First-principles data

According to PBEsol+DMFT, Ag2GaO4Ti [C2/m, No. 12] has a largest paramagnetic-state d-shell local moment at long times of 0.302 Bohr magnetons, a maximum short-time (τ = 0) d-shell moment of 1.313 Bohr magnetons and a quasiparticle mass renormalisation of 1.404.
At the HISS level, ordered Hf0.75Zr0.25O2 [Amm2, No. 38] (+3% (001) biaxial strain, out-of-plane dimension fixed) shows a computed band-gap energy of 6.49 eV.
According to MGGAC, Ca2KPb2Rb3 [Pm, No. 6] has a computed band-gap energy of 0.00 eV.
At the r2SCAN level, AlTaTi2 [P4/mmm, No. 123] shows a formation energy per atom of -0.23 eV/atom.
At the r2SCAN level, CoGe2V [P4/nmm, No. 129] shows a density of states within about 0.2 eV of the Fermi energy of 0.695 states/eV per atom.
At the rSCAN level, As2Ga2PSb [Imm2, No. 44] (remark: doubtful: it includes the strain energy of another functional's geometry) shows a formation energy per atom of -0.07 eV/atom.
According to MACE-MPA-0 (machine-learned potential), Hf4MoPb2W [P4/mmm, No. 123] (biaxially strained by +2% in the (100) plane) has an energy difference ΔE with respect to the unstrained lattice of 6.699 meV atom⁻¹ and a mean in-plane stress (negative in compression) of 2.463 GPa.
At the HSE06 level, Al2GaSb3 [P3m1, No. 156] (P3m1 site ordering, fraction of unlike pairs = 17%) shows a computed smallest direct gap of 1.055 eV and a total energy with respect to the P63mc-ordered phase of -0.634 meV atom⁻¹.
At the PBEsol level, Ag3Al2Sr [P6/mmm, No. 191] (under uniaxial strain of -1.5% in the [0001] direction) shows a density of states within about 0.2 eV of the Fermi energy of 0.494 states/eV per atom and an applied uniaxial stress (σ > 0 for tension) of -1.478 GPa.
According to HSE06, UPdSb2 [P4/nmm] (+3% biaxial strain in the (001) plane) has a net spin moment of 0.00 Bohr magnetons per atom.
At the PBEsol level, Al2In3P3Sb2 [Imm2, No. 44] shows a hole effective mass (harmonic mean over directions) of 0.144 m_e.
According to r2SCAN+D3(BJ)-ATM, C12H12Br4CuN2 [P-1, No. 2] (remark: doubtful: it includes the strain energy of another functional's geometry) has a formation energy per atom of -0.20 eV/atom.
According to PET-OMat-S (machine-learned potential), GdScSn [I4/mmm, No. 139] has a formation energy per atom of -0.64 eV/atom.
According to r2SCAN, NpCl3 [P63/m] has a bulk modulus B0 of 39 GPa.
At the mBEEF level, chromium dinitride (CrN2) [P63/mmc, No. 194] shows a mean atomic volume of 7.8 A^3/atom.
At the PET-MAD-S 1.6+D3(BJ) (machine-learned potential) level, C12H16Cl4N2O6Pt [P-1, No. 2] (pressure: 4 GPa) shows a softest optical mode frequency at q = 0 (negative if unstable) of 64.91 cm^-1.
According to HSE06+D3, alpha-carbon monoxide [P213, No. 198] (pressure: 1.5 GPa) has a computed smallest direct gap of 7.614 eV.
According to OFR2, zinc-blende cadmium selenide [F-43m, No. 216] (under uniaxial strain of +2.25% in the [111] direction) has an effective mass of electrons of 0.07 m_e. In experiments on CdSe (F-43m), the electron mass is 0.119 m_e (film, doped, 10.5 nm, 4.2 K, cyclotron resonance).
According to PBEsol, ordered In0.75Al0.25Sb [P2/m, No. 10] has a mean atomic volume of 26.5 A^3/atom.
At the PBEsol level, GaAl3P4 [Pmm2] shows a static dielectric constant ε0 of 11.1.
At the PBEsol level, Ca2O6SnZr [Pmm2, No. 25] shows a formation energy per atom of -2.73 eV/atom.
According to PBEsol, Ba3Ga2O6 [I4/mmm, No. 139] (pressure: 5 GPa) has an effective mass of electrons of 0.37 m_e.
According to r2SCAN, neptunium monosulfide (NpS) [Pm-3m, No. 221] has a mean atomic volume of 20.8 A^3/atom.
At the r2SCAN level, copper aluminum telluride (CuAlTe2) [Pmn21, No. 31] shows a mean atomic volume of 27.6 A^3/atom.